DFT results

* bismuth telluroiodide in P3m1: r2SCAN+rVV10 energy of formation -0.54 eV/atom; vs observed: formation enthalpy -0.2853 eV/atom (298 K, EMF data of Aliev and Babanly 2008)
* Nb4CN in P21/m: DFT (LDA) (remark: doubtful: it includes the strain energy of another functional's geometry) energy of formation -0.81 eV/atom
* Na6SO5 in P3: DFT (PBEsol) energy of formation -1.07 eV/atom
* Cd2Hg3SeTe4 in Cm: PET-OMat-S (machine-learned potential) energy of formation -0.29 eV/atom
* InAlO3 in R3c: PBEsol+D3(BJ) energy of formation -2.37 eV/atom
* Sn3CSi20 in P3m1: MACE-MPA-0 (machine-learned potential) energy of formation 0.12 eV/atom
* NbCrS4 in Cm: PET-OMat-S (machine-learned potential) (remark: doubtful: it includes the strain energy of another functional's geometry) energy of formation -0.80 eV/atom
* CdBa2As2 in Cmc21: PET-MAD-S 1.6 (machine-learned potential) energy of formation -1.18 eV/atom
* Cd3STe2 in P31m: PBE+D3(BJ) energy of formation -0.53 eV/atom
* Mo4S6TeSe, nanosheet: PET-OMat-S (machine-learned potential) energy of formation -0.79 eV/atom
* ordered In0.5Ga0.5Se in R3m, nanosheet, 1L: PBEsol+D3(BJ) (remark: doubtful: it includes the strain energy of another functional's geometry) energy of formation -0.34 eV/atom
* Al2In5As5Sb2 in R3m: SevenNet-0 (machine-learned potential) energy of formation -0.24 eV/atom